Computed values

When a (110)-oriented surface of B2 YAu (space group Pm3̄m) (7.6 Å film) is calculated with revPBE (remark: doubtful: it includes the strain energy of another functional's geometry), the γ_surf is 1.0 J m⁻².

We ran r²SCAN on a neutral Hf-on-vanadium antisite defect (Hf_V) in orthorhombic HfVO₄ (space group Pmn2₁) (24-atom cell) and found that its mean outward displacement of first-shell atoms from the defect site is 0.092 Å and its maximum displacement of a host atom from its unrelaxed position is 0.176 Å.

We ran GGA-PBE on orthorhombic ordered Sn₀.₅Si₀.₅O₂ (space group C222₁) and found that its hole effective mass (harmonic mean over directions) is 4.043 m_e, its Voigt–Reuss–Hill shear modulus is 17.36 GPa and its VRH-averaged elastic modulus E is 36.02 GPa.

When a 2D sheet of monoclinic BiSbTe₃ (space group C2/m) (2 layers) is calculated with PBE+D3(BJ), the IP is 4.8 eV.

When Ni (space group Fm-3m) is calculated with GGA-PBEsol, the DOS within ~0.2 eV of E_F is 1.713 states/eV per atom, the average v_F is 2.796 10⁵ m/s, the spin polarization near E_F is -79.30 % and the largest atomic spin magnetic moment is 0.684 μ_B. As measured, Ni (Fm-3m) has an ordered moment of 0.62 μB (for Ni, neutron scattering).

When a film, in (110) orientation, of aluminum nitride (AlN) (about 9 Å thick, with Ga for the outermost Al) is calculated with r²SCAN, the conduction band minimum below the vacuum level is 4.1 eV.

We ran SevenNet-l3i5+D3(BJ) (machine-learned potential) on Mg3ZnCd2S3Se3 (space group P31m) and found that its incompressibility is 55 GPa.

We ran GGA-PBEsol on a neutral Cd monovacancy (V_Cd) in orthorhombic Cd₂ZnS₃ (space group Imm2) (30-atom cell) (remark: doubtful: the moment doesn't fit the electron count, so bands are partly filled on this k-mesh) and found that its net spin magnetic moment per cell is 1.068 μ_B and its largest atomic spin magnetic moment is 0.141 μ_B.

We ran GGA-PBEsol on Cu substituting for Cd in CdHgSTe (space group R3m) (1 in 7) and found that its substitution energy E_sub is 0.8 eV.

When In substituting for Mg (In_Mg) (site 2 of 2) in rhombohedral ordered Mg₀.₄Zn₀.₆S (space group R3m) (1 in 8) is calculated with PBE0 (remark: doubtful), the calculated widest gap in the density of states around E_F is 2.551 eV, the net spin magnetic moment per cell is 0.500 μ_B and the largest atomic spin magnetic moment is 0.100 μ_B.

When a neutral Fe vacancy in Co2FeSi (space group Fm-3m) (32-atom cell) is calculated with GGA-PBEsol (remark: doubtful), the DOS within ~0.4 eV of E_F is 0.633 states/eV per atom and the spin polarization near E_F is -29.50 %.

When Ga4AsP3 (space group P-43m) is calculated with PBEsol+D3, the volume is 21 Å3/atom.

When a 2D sheet of rhombohedral germanium selenide (2 layers) is calculated with HSE06@PBE, the calculated band-gap energy is 1.5 eV. Experimentally, GeSe (Pnma) has a band gap of 1.26 eV (nanostructure, 4 layers, diffuse reflectance).

When the (0001) surface of Rh3Si2 (space group P-3m1) (10.1 Å film) is calculated with PET-OMat-S (machine-learned potential), the γ_surf is 1.7 J m⁻².

We ran GGA-PBE on Cd substituting for In (Cd_In) in a sheet of ordered In₀.₅Ga₀.₅O (25% Cd) (remark: doubtful) and found that its net spin magnetic moment per cell is 0.125 μ_B and its largest atomic spin magnetic moment is 0.036 μ_B.

When TaNb2VP4 (space group Cm) is calculated with SevenNet-l3i5 (machine-learned potential), the volume is 16 Å3/atom.

When the (11-20) surface of InGaZnO4 (space group R3m) (8.3 Å film) is calculated with GGA-PBEsol, the γ_surf is 1.1 J m⁻².

When a 2D sheet of monoclinic NbWMo₂S₈ (space group Pm) (2 layers) is calculated with r²SCAN, the WF is 6.0 eV.

When monoclinic HfZrTiWSi₈ (space group P2) is calculated with GGA-PBE, the DOS within ~0.4 eV of E_F is 0.307 states/eV per atom and the ΔH_mix relative to Hf₂TiWSi₈ (C222) and Zr₂TiWSi₈ (C222) is 0.120 meV atom⁻¹.

We ran HSE06@PBE on the (11-20) surface of MgSiN2 (space group R3m) (9.3 Å film) and found that its IP is 5.7 eV.

When a (010)-oriented surface of monoclinic TaNbO₅ (space group P2₁/m) (9.6 Å film) is calculated with GGA-PBE, the IP is 6.0 eV.

When a (110)-oriented surface of cubic HfOs (space group Pm3̄m) (11.4 Å film) is calculated with r²SCAN (remark: doubtful: it includes the strain energy of another functional's geometry), the γ_surf is 2.8 J m⁻².

We ran GGA-PBEsol on a film, in (112̄0) orientation, of ordered Cd₀.₅Zn₀.₅O (about 8 Å thick (on the ordered crystal's own axes), with Mg for the outermost Cd) and found that its conduction band minimum below the vacuum level is 4.5 eV.

When Br substituting for S (Br_S) in orthorhombic ordered SnS₀.₅Se₀.₅ (space group Pmn2₁) (1 in 8) is calculated with r2SCAN+rVV10, the substitution energy E_sub is 0.5 eV.